DFT results

PBEsol run on GaAl2P2Sb [Cm, no. 8], (010)-oriented surface, 8.0 Å thick finished: ionisation energy = 5.34 eV
r²SCAN run on Y6CoSn2 [P31m, no. 157], neutral Sn-site vacancy (V_{Sn}), 27 atoms per supercell finished: mean outward displacement of first-shell atoms from the defect site = 0.042 Å, largest atomic shift in the host crystal = 0.340 Å
HSE12s run on Y8GaP3Se4 [R-3m, no. 166], neutral Se antisite on the P site (Se_{P}), 32 atoms per supercell finished: near-Fermi-level density of states (DOS, window half-width ≈ 0.4 eV) = 0.267 states/eV per atom
HLE17 run on Ge2Si [P21, no. 4], (001)-oriented surface, H-passivated thin film, t = 11.7 Å finished: EA = 4.86 eV
PBEsol run on YTiNbIr2 [I-4m2], Ni substituting for Ir, 1 in 10 finished: near-Fermi-level density of states (DOS, window half-width ≈ 0.4 eV) = 0.690 states/eV per atom
r²SCAN run on CdSiAs2 [P-4m2, no. 115], neutral Cd antisite on the As site (Cd_{As}), relative to the pure elements, supercell of 32 atoms finished: E_f = 1.19 eV
RS-DDH run on ScOF [Fddd, no. 70] finished: calculated largest energy gap near the Fermi level = 7.729 eV, calculated electronic gap between occupied and empty levels = 7.729 eV
AM05 run on NbMo2Pt [P42/mmc, no. 131], neutral Mo antisite on the Pt site (Mo_{Pt}), 32 atoms per supercell finished: near-Fermi-level density of states (DOS, window half-width ≈ 0.4 eV) = 1.039 states/eV per atom
PBEsol run on Hf2Zr2C3 [P-1, no. 2], (001)-oriented surface, 16.8 Å thick finished: electron work function = 3.06 eV
HSE06 run on CuGeAsTe [R3m, no. 160] finished: near-Fermi-level density of states (DOS, window half-width ≈ 0.4 eV) = 0.190 states/eV per atom
PBEsol run on W2Mo2S5Te3 [P3m1, no. 156], neutral Te-site vacancy (V_{Te}) (site 2 of 3), 48 atoms per supercell finished: total magnetic moment per cell = 0.000 Bohr magnetons, maximum atom-resolved spin moment = 0.000 Bohr magnetons
r²SCAN+D4 run on Fr4AuCl3 [Cmmm, no. 65], neutral Cl antisite on the Au site (Cl_{Au}), 32 atoms per supercell finished: calculated largest energy gap near the Fermi level = 3.639 eV, calculated electronic gap between occupied and empty levels = 3.639 eV
r²SCAN run on ordered PtSe1.5Te0.5 [P3m1, no. 156], neutral Pt-site vacancy (V_{Pt}) (site 2 of 4), relative to the pure elements, supercell of 36 atoms (remark: doubtful: it includes the strain energy of another functional's geometry) finished: E_f = 2.22 eV
rev-vdW-DF2 run on Rh2AgZn3 [Cmmm, no. 65], (010)-oriented surface, 12.7 Å thick finished: near-Fermi-level density of states (DOS, window half-width ≈ 0.2 eV) = 0.327 states/eV per atom
HSE06 run on ordered AlP0.75As0.25 [Pmm2, no. 25], neutral As antisite on the P site (As_{P}) (site 1 of 2), 32 atoms per supercell finished: mean outward displacement of first-shell atoms from the defect site = 0.061 Å, largest atomic shift in the host crystal = 0.062 Å
PBEsol run on La2Pd2Ge [P4/mbm, no. 127], (100)-oriented surface, 11.3 Å thick finished: electron work function = 2.80 eV
r²SCAN run on BaTaRhO6 [P312, no. 149], Cl dopant on an O site (Cl_{O}), 5.56% Cl doping finished: total magnetic moment per cell = 5 Bohr magnetons, maximum atom-resolved spin moment = 0.968 Bohr magnetons
HSE06 run on SrTaNO2 [I4cm, no. 108] finished: calculated largest energy gap near the Fermi level = 2.817 eV, calculated electronic gap between occupied and empty levels = 2.817 eV [lab value: SrTaNO2 (tetragonal perovskite, I4/mcm): band gap = 2.1 eV (powder, diffuse reflectance)]
r²SCAN run on SrGeN2 [I-42d, no. 122], neutral Sr-site vacancy (V_{Sr}), 32 atoms per supercell finished: calculated largest energy gap near the Fermi level = 2.989 eV, calculated electronic gap between occupied and empty levels = 0.000 eV
optB86b-vdW run on Hf2Zr2WC5 [R3m] finished: near-Fermi-level density of states (DOS, window half-width ≈ 0.4 eV) = 0.231 states/eV per atom
PBEsol run on Cd4ZnSe5 [R3m] finished: lowest Γ-point phonon frequency excluding acoustic modes (imaginary reported as negative) = 24.68 cm-1
PBEsol run on YSi2, (110) film, about 8 Å thick, with Sc for the outermost Y finished: calculated VBM–CBM gap = 0.00 eV
PBEsol run on Zn3CdTa2N6 [C2, no. 5] finished: average electronic part of the relative permittivity = 8.942, directionally averaged long-wavelength refractive index = 2.990
r²SCAN+D3(BJ) run on Au2AgAl [P4/mmm], (110) surface, 8.7 Å film finished: specific surface energy = 1.32 J/m^2
PBEsol run on Sc3SiC [Pm-3m], neutral C vacancy, 35-atom cell finished: near-Fermi-level density of states (DOS, window half-width ≈ 0.4 eV) = 0.583 states/eV per atom
rVV10 run on half-Heusler ZrNiGe [F-43m, no. 216], (110)-oriented surface, 8.2 Å thick (remark: doubtful) finished: electron work function = 4.00 eV
HSE06 run on YBi5Sc2O12 [P1, no. 1] finished: threshold energy for strong absorption (10 per micrometer) = 4.082 eV, reflectivity at 589 nm = 16.13 %, real refractive index (589 nm) = 2.342, k at 589 nm = 0.000, real refractive index (193 nm) = 2.526, k at 193 nm = 1.502
r²SCAN run on Cr5Ir [P4/mmm, no. 123], Ni dopant on an Ir site (Ni_{Ir}), site fraction 1/4 (remark: doubtful) finished: lattice constant a = 2.973 Å, c-axis lattice parameter = 8.918 Å, doped-site bond distance d_avg, averaged over the 14 nearest neighbours = 2.743 Å, per-atom volume change ΔV/V0 = -0.195 %
HSE06 run on Al7SiP6As2 [P1, no. 1], small pair separation finished: calculated largest energy gap near the Fermi level = 1.833 eV, calculated electronic gap between occupied and empty levels = 0.000 eV
HISS run on Ag4SiSe4 [Cm], (010) surface, 17.6 Å film (remark: doubtful: it includes the strain energy of another functional's geometry) finished: specific surface energy = 0.21 J/m^2
r²SCAN run on MgCuVO4 [Cmcm, no. 63], P dopant on an O site (P_{O}) (4-fold site), site fraction 1/16 finished: substitution energy E_sub = 5.31 eV
PET-OMAD-S (machine-learned potential) run on KNa2GaH6 [Fm-3m, no. 225] finished: E_form = 0.03 eV/atom